Calculations on BaCa3Pd [No. 221] with GGA-PBEsol yield an aggregate compressional wave velocity VP of 3.535 km s⁻¹, a transverse acoustic velocity vT in polycrystalline form of 1.901 km s⁻¹ and an elastic Debye temperature θD of 189.3 K. Calculations on LaO2 [No. 38] with PET-OMat-S (machine-learned potential) yield a κl,avg (300 K) of 7.698 W/m·K and a Tr(κL)/3 at 300 K with zero isotopic mass variance of 7.704 W/m·K. With GGA-PBEsol, we obtain for Nb2VAu9 [P-3m1] a lowest zone-centre optic mode frequency (negative when imaginary) of 38.60 cm⁻¹. With PET-MAD-S 1.6 (machine-learned potential), we obtain for In4NP3 [No. 38] a V/N of 22.9 Å3/atom. With HSE, we obtain for Ca2Rh3Ni [No. 166] (+2% uniaxial strain along [1-100]) a V/N of 17.0 Å3/atom. Experimentally, MgTe (P63mc) has a band gap of 3.49 eV (β, wurtzite, direct). With DD-RSH-CAM, we obtain for wurtzite MgTe a calculated Eg of 3.67 eV. Calculations on NaAgS [P4/nmm] with mBEEF (remark: doubtful: the cell isn't fully relaxed) yield a V/N of 19.7 Å3/atom. Calculations on RbLi2BiCl6 [No. 148] with GGA-PBEsol yield a hole eff. mass (directional harmonic avg.) of 3.131 m₀, a Voigt–Reuss–Hill shear modulus of 7.56 GPa, an E_VRH of 19.41 GPa, an elastic stiffness coefficient c11 of 31.52 GPa, an elastic stiffness coefficient c12 of 10.49 GPa and an elastic stiffness coefficient c13 of 7.58 GPa. Calculations on Zr4Mo [No. 87] with GGA-PBEsol yield a lowest zone-centre optic mode frequency (negative when imaginary) of 82.56 cm⁻¹, an ab-plane electron-phonon resistivity at 300 K of 60.53 μΩ-cm, a phonon resistivity ρph parallel to c at T = 300 K of 48.34 μΩ-cm, a λ of 1.065 and a conduction-electron mean free path at 300 K of 1.826 nm. Calculations on Y3Sc2In2N7 [No. 166] with r²SCAN yield a V/N of 13.1 Å3/atom. Calculations on Ba5SeS3Te [Cm] with rev-vdW-DF2 (remark: doubtful: it includes the strain energy of another functional's geometry) yield a formation energy per atom of -2.11 eV/atom. With HSE, we obtain for Ga2AlN2As [No. 156] (at 6 GPa) a D(E) averaged from about 0.4 eV below to about 0.4 eV above EF of 0.084 states/eV per atom. With GGA-PBEsol, we obtain for RbSiH3 [P21/m] a hole eff. mass (directional harmonic avg.) of 1.442 m₀, a Voigt–Reuss–Hill shear modulus of 7.79 GPa, an E_VRH of 19.56 GPa, a Poisson's ratio νH in the Hill approximation of 0.256, an aggregate compressional wave velocity VP of 3.216 km s⁻¹ and a transverse acoustic velocity vT in polycrystalline form of 1.842 km s⁻¹. With SevenNet-0 (machine-learned potential), we obtain for Hg2SnSiAs4 [No. 121] an elastic stiffness coefficient c44 of 15.17 GPa, a Poisson's ratio νH in the Hill approximation of 0.383, an aggregate compressional wave velocity VP of 3.196 km s⁻¹, a transverse acoustic velocity vT in polycrystalline form of 1.393 km s⁻¹ and an elastic Debye temperature θD of 154.7 K. With r²SCAN, we obtain for Ir4Ni [Immm] a density of 20.29 g/cm³, a mean distance to the closest neighbouring atom of 2.603 Å, a lattice constant a of 2.701 Å, a unit-cell parameter b of 3.762 Å, a lattice parameter c of 13.33 Å and a mean distance between the iridium site and the 12 closest atoms of 2.682 Å. Calculations on Rb2CdF2Cl2 [No. 139] with SevenNet-0 (machine-learned potential) yield a V/N of 25.2 Å3/atom. With GGA-PBEsol, we obtain for Rb2Pt3Te4 [No. 69] a hole eff. mass (directional harmonic avg.) of 0.366 m₀, a Voigt–Reuss–Hill shear modulus of 6.91 GPa, an E_VRH of 18.51 GPa, a Poisson's ratio νH in the Hill approximation of 0.338 and an aggregate compressional wave velocity VP of 1.938 km s⁻¹. Calculations on MgSiPSb [No. 24] with r²SCAN yield a calculated lowest direct band-gap energy E_dir of 1.072 eV. Experiment gives unstrained InSe (P-6m2) a highest zone-centre phonon of 226 cm⁻¹ (Raman scattering). With rev-vdW-DF2, we obtain for epsilon-InSe (-3% uniaxial strain along [0001]) (remark: without LO-TO splitting) a highest phonon wavenumber at q = 0 (without LO–TO splitting) of 217 cm⁻¹. With r²SCAN, we obtain for BaSr4O5 [No. 12] a V/N of 18.0 Å3/atom. With DFT-LDA, we obtain for Mg3HgS2Se2 [No. 160] (remark: without LO-TO splitting) a highest phonon wavenumber at q = 0 (without LO–TO splitting) of 375 cm⁻¹. Calculations on Pt2CdB [No. 164] with r²SCAN (remark: doubtful: it relaxed to a cell whose proportions differ from the given one's by over 8%) yield an elastic stiffness coefficient c44 of 26.01 GPa, a free-carrier plasma energy averaged over all directions of 5.599 eV, a Drude plasma frequency for light polarized in the basal plane of 5.370 eV, an unscreened plasma frequency along c of 6.030 eV, a mean ρ0 × λ over crystal directions of 12.11 10⁻¹⁶ Ω m² and a product of resistivity and electron mean free path in the ab plane of 12.23 10⁻¹⁶ Ω m². Calculations on CuScSiTe4 [No. 82] with GGA-PBEsol yield a formation energy per atom of -0.31 eV/atom. With DFT-LDA, we obtain for In5N2PAs2 [No. 8] a V/N of 21.3 Å3/atom. With r2SCAN+D3(BJ)+SOC, we obtain for Hg2Ag3 [No. 12] (on the lattice of Au2Ag3) a D(E) averaged from about 0.2 eV below to about 0.2 eV above EF of 0.250 states/eV per atom. Calculations on Ba2AuN [R-3m] with HSE yield a formation energy per atom of -0.54 eV/atom. With GFN1-xTB (tight binding), we obtain for Ga3BP4 [No. 115] a B0 of 84 GPa. With BEEF-vdW, we obtain for RbNaBr2 [No. 166] a B0 of 15 GPa. Calculations on β-Co2As2O7 [No. 12] with HISS yield a calculated Eg of 5.18 eV. With WC, we obtain for CuAg2SnTe4 [No. 121] (remark: doubtful: it includes the strain energy of another functional's geometry) a formation energy per atom of -0.04 eV/atom. Calculations on Sc2Ni4BCSi2 [No. 38] with AM05 yield a D(E) averaged from about 0.2 eV below to about 0.2 eV above EF of 0.679 states/eV per atom. Calculations on Hf2Ti2O [No. 123] with rSCAN yield a D(E) averaged from about 0.2 eV below to about 0.2 eV above EF of 0.712 states/eV per atom.